Simulation summary

Calculations on Cs3TaNb2O9 (cesium tantalum niobium oxide) (space group P4mm) with MACE-MPA-0+D3(BJ) (machine-learned potential) (remark: without LO-TO splitting) yield a highest phonon wavenumber at q = 0 (without LO–TO splitting) of 835 1/cm. With DFT-PBEsol, we obtain for PdAl intermetallic (space group Pm-3m) (constrained to the PdCu lattice) a bulk modulus B of 242 GPa. With DFT-PBE, we obtain for MnPdPtNi intermetallic (space group Pmmm) a ρ_calc of 12.40 g cm⁻³, an average nearest-neighbor distance ⟨dNN⟩ of 2.675 Å, a cell length a of 3.711 Å, a unit-cell parameter b of 3.854 Å, a lattice parameter c of 3.886 Å and a Pd-site bond length averaged over the 12 nearest neighbours of 2.699 Å. With DFT-HSE06, we obtain for WTeO6 (space group P21) a theoretical band gap Eg of 1.72 eV. Calculations on an atomically thin sheet of bismuth telluride with PET-OMat-S (machine-learned potential) yield a heat of formation of -0.23 eV atom⁻¹. With WC, we obtain for Ca2LaTaN4 (calcium lanthanum tantalum nitride) (space group I-4m2) (remark: doubtful: it includes the strain energy of another functional's geometry) a heat of formation of -1.48 eV atom⁻¹. Calculations on defect chalcopyrite CdAl2Se4 (space group I-4) (+2.4% biaxial strain in the (001) plane) with SevenNet-0 (machine-learned potential) yield an atomic volume of 27.5 Å³ per atom. Experiment gives unstrained CdAl2Se4 (I-4) a volume of 25.20 Å³/atom (diffraction). With SevenNet-l3i5 (machine-learned potential), we obtain for TiMoSi4 (space group Amm2) (+2.4% biaxial strain in the (100) plane) an atomic volume of 14.5 Å³ per atom.